{"compound": "CaNbP", "space_group": "P4/nmm", "method": "WC", "density of states within about 0.2 eV of the Fermi level [states/eV per atom]": 0.813}
{"compound": "Pb4SSe2Te", "space_group": "#123", "system": "(001) in-plane biaxial strain of +1%", "method": "PBEsol", "volume [Å³/atom]": 29.6}
{"compound": "NaKSeS", "space_group": "#156", "method": "SCAN", "mean electron mass [m_e]": 0.27}
{"compound": "Pb3SnO6", "space_group": "#148", "method": "r²SCAN+rVV10", "mean electron mass [m_e]": 2.20}
{"compound": "La3C", "space_group": "#166", "method": "PBEsol", "volume [Å³/atom]": 27.5}
{"compound": "Ba2Ag5AsSe5S", "space_group": "#8", "method": "r²SCAN", "density [g/cm³]": 6.266, "mean distance to the nearest neighbour [Å]": 2.675, "lattice constant a [Å]": 14.00, "lattice constant b [Å]": 4.276, "lattice constant c [Å]": 11.68, "β of the conventional cell [°]": 94.41}
{"compound": "hcp Au", "space_group": "P63/mmc", "system": "+0.5% uniaxial strain along [11-20]", "method": "HSE06", "density of states within about 0.2 eV of the Fermi level [states/eV per atom]": 0.260, "mean Fermi velocity [10⁵ m/s]": 14.40}
{"compound": "RhPI2", "space_group": "#156", "method": "rVV10", "volume [Å³/atom]": 26.7}
{"compound": "Cd2Zn2SSe3", "space_group": "#38", "method": "PBEsol", "energy of formation [eV/atom]": -0.63}
{"compound": "sulfur (S)", "space_group": "#154", "system": "uniaxial strain ∥ [0001]: +0.75%", "expt.": "unstrained S (orthorhombic S8, Fddd): highest zone-centre phonon = 470 cm⁻¹ (powder, Raman)", "method": "PET-OMat-S+D3(BJ) (machine-learned potential)", "remark": "without LO-TO splitting", "top optical phonon [cm-1]": 490}
{"compound": "ZrSnS3Te", "space_group": "P3m1", "method": "rVV10", "remark": "without LO-TO splitting", "top optical phonon [cm-1]": 304}
{"compound": "SrSnAs", "space_group": "#63", "method": "PBEsol", "density [g/cm³]": 5.510, "mean distance to the nearest neighbour [Å]": 2.924, "lattice constant a [Å]": 4.283, "lattice constant b [Å]": 18.52, "lattice constant c [Å]": 4.273, "mean distance from the Sn site to its 8 nearest neighbours [Å]": 3.294}